{"compound": "Ba5 C12 Cs3 P1 Pt4 Zn3", "space_group": "P3m1, trigonal", "system": "treated as non-magnetic", "method": "r2SCAN+rVV10", "V/N [Å³ per atom]": 22.8}
{"compound": "Al1 Co2 Fe4 Mn1", "space_group": "Pmma, orthorhombic", "method": "r²SCAN", "V/N [Å³ per atom]": 11.9}
{"compound": "Ge4 K8 O17 Zn4", "space_group": "P21, monoclinic", "method": "r²SCAN", "V/N [Å³ per atom]": 15.1}
{"compound": "Al3 Mo1 Zr2", "space_group": "P4/mmm, tetragonal", "method": "r²SCAN", "V/N [Å³ per atom]": 17.8}
{"compound": "CsScO2", "space_group": "P63/mmc", "method": "r2SCAN+rVV10", "V/N [Å³ per atom]": 15.9}
{"compound": "NbSn2", "space_group": "I4/mcm", "method": "r²SCAN", "V/N [Å³ per atom]": 22.5, "expt.": "NbSn2 (Fddd): volume 22.12 Å³/atom (diffraction)"}
{"compound": "Mg3 Si2 Zr4", "space_group": "Amm2, orthorhombic", "method": "r²SCAN", "V/N [Å³ per atom]": 20.9}
{"compound": "A15 Ta3Sb", "method": "r²SCAN", "V/N [Å³ per atom]": 18.3, "expt.": "volume 18.24 Å³/atom (diffraction)"}
{"compound": "PdAl2", "space_group": "I4/mmm", "method": "r²SCAN", "V/N [Å³ per atom]": 14.9}
{"compound": "Ge3 Si1 V4 Zr4", "space_group": "Pmmn, orthorhombic", "method": "r²SCAN", "V/N [Å³ per atom]": 16.8}
{"compound": "Na1 Ru4 Si4 Sr2 Y1", "space_group": "P4/mmm, tetragonal", "method": "r²SCAN", "V/N [Å³ per atom]": 22.0}
{"compound": "Cs2 F3 Hf1 O9 Ta3", "space_group": "P213, cubic", "method": "r²SCAN", "V/N [Å³ per atom]": 16.6}
{"compound": "Al1 Fe2 Ta1", "space_group": "I4/mmm, tetragonal", "method": "r²SCAN", "V/N [Å³ per atom]": 12.6}
{"compound": "Ba1 Ca4 Ru8 Si8 Sr1", "space_group": "P4mm, tetragonal", "method": "r²SCAN", "V/N [Å³ per atom]": 20.6}
{"compound": "Mg1 P2 Sn1", "space_group": "Pna21, orthorhombic", "method": "r²SCAN", "V/N [Å³ per atom]": 25.1}
{"compound": "Cr2GeC", "space_group": "Cmcm", "method": "r²SCAN", "V/N [Å³ per atom]": 12.0}